compound	space group	functional	result	lab value
fluorite CdF2	Fm-3m	PBE+SOC	computed lowest direct bandgap 3.501 eV	smallest direct gap = 8.4 eV
NiAs-type CoAs	-	DFT (PBEsol)	E$_f$ -0.33 eV/atom	CoAs (Pnma): formation enthalpy = -56.9 kJ/mol, or -0.295 eV/atom